Computed values

Formula	Symmetry	Case	Functional	Remark	Result	measured
(101̄0) hexagonal cadmium telluride surface	-	slab thickness = 4.0 Å	revPBE	-	theoretical Eg (direct) 1.925 eV	CdTe (wurtzite, P63mc): band gap = 1.53 eV (nanostructure, micro-photoluminescence)
Sc4PdPt3Sb4	P-43m	-	r2SCAN	-	directionally averaged hole effective mass (harmonic mean) 0.232 m₀; modulus of rigidity (Hill average) 57.81 GPa; Hill-averaged Young's modulus 149.4 GPa; largest normal-mode wavenumber at the simulation cell's Brillouin-zone center 254.1 1/cm; formation energy referenced to the F4̄3m phases of ScPdSb and ScPtSb 1.759 meV atom⁻¹; VRH Poisson's ratio 0.292	-
AuAgTe₄	P2/c	neutral H interstitial (Hᵢ), 24-atom cell, chemical potentials of the pure elements	LDA	doubtful: it includes the strain energy of another functional's geometry	defect formation enthalpy ΔHf 0.2 eV	-
L10 AgPd	-	-	PW91	-	volume per atom 16 A^3/atom	-
LuNi₂B₂C (lutetium nickel borocarbide)	I4/mmm	(100) surface plane, slab thickness = 6.9 Å	PBE	-	work function φ 4.0 eV	-
(010) TaNb₂CN₂ surface	Imm2	slab thickness = 4.4 Å	PBE	-	work function φ 2.9 eV	-
CsLiCrO₄ (cesium lithium chromate)	F4̄3m	(110) surface plane, slab thickness = 14.5 Å	PBE0	doubtful	electron affinity 3.4 eV	-
AlBN₂	P4̄m2	neutral Al-site vacancy (V(Al)), 64-atom supercell at -1.2% (001) epitaxial strain	LDA	-	average displacement of first-nearest-neighbor atoms away from the defect site 0.013 Å; greatest distance moved by any host atom 0.161 Å	-
Al6AsP2Sb3	Cm	-	PBE	-	theoretical widest gap in the density of states around EF 0.369 eV; theoretical energy gap between occupied and unoccupied states 0.369 eV	-
rock-salt tin selenide	-	-	PBE	-	lattice parameter a 6.057 Å; volumetric mass density 5.907 g/cm³; average nearest-neighbor distance ⟨dNN⟩ 3.029 Å; shortest interatomic distance d_min 3.029 Å	a = 6.023 Å (NaCl type); SnSe (orthorhombic, Pnma): density = 6.19 g/cm³
BaSrTi2O6	I4mm	-	PET-MAD-S 1.6+D3(BJ) (machine-learned potential)	-	volume per atom 12 A^3/atom	-
Y₂Hf₂O₇ (yttrium hafnate)	C2/m	(010) surface plane, slab thickness = 14.1 Å	PBEsol	-	theoretical Eg (direct) 3.736 eV	-
(001) TiCoSi surface	Pnma	slab thickness = 13.8 Å	PBE	-	work function φ 3.7 eV	-
CdInAlO4	Imma	Ga substituting for Cd, 1 in 4	r2SCAN	doubtful: it includes the strain energy of another functional's geometry	substitution energy E_sub 0.1 eV	-
TiRuO₄	P4̄2₁m	neutral O-site vacancy (V(O)) (next to 2 Ru and 1 Ti), 24-atom host supercell	PBE	-	N(E) within ~0.4 eV of EF 0.506 states/eV per atom	-
antiperovskite Sc3InN	Pm-3m	Pb substituting for In, 25% Pb	r2SCAN	-	N(E) within ~0.4 eV of EF 0.489 states/eV per atom	-
(112̄0) B₂NP surface	P3m1	slab thickness = 7.2 Å	r2SCAN	-	VBM depth below vacuum 5.0 eV	-
HfZrRu₂Sb₂	R3m	-	PET-OMAD-S (machine-learned potential)	-	enthalpy of formation -0.6 eV/atom	-
Na₄Li₂MnCl₈	I4/mmm	-	r2SCAN	-	max. atomic spin moment ms 4.464 μB	-
AlIn₂P₂As	Cm	-	PBE	-	average electron effective mass 0.07 m₀	-
In₂GaAlN₄	I4̄	neutral O interstitial (Oᵢ), 32-atom cell, chemical potentials of the pure elements	PBEsol	doubtful: it includes the strain energy of another functional's geometry	defect formation enthalpy ΔHf 0.5 eV	-
sinoite (disilicon dinitride oxide)	-	(010) surface plane, slab thickness = 11.0 Å	PBEsol	-	average nearest-neighbor distance ⟨dNN⟩ 1.653 Å; z_max − z_min of the slab's atomic positions 9.717 Å; shortest interatomic distance d_min 1.608 Å	-
GaAlN₂	P3m1	-	HSE06	-	theoretical widest gap in the density of states around EF 4.132 eV; theoretical energy gap between occupied and unoccupied states 4.132 eV	-
(010) NbWMo surface	Fmm2	slab thickness = 4.5 Å	PBEsol	-	surface energy γ 3.0 J/m2	-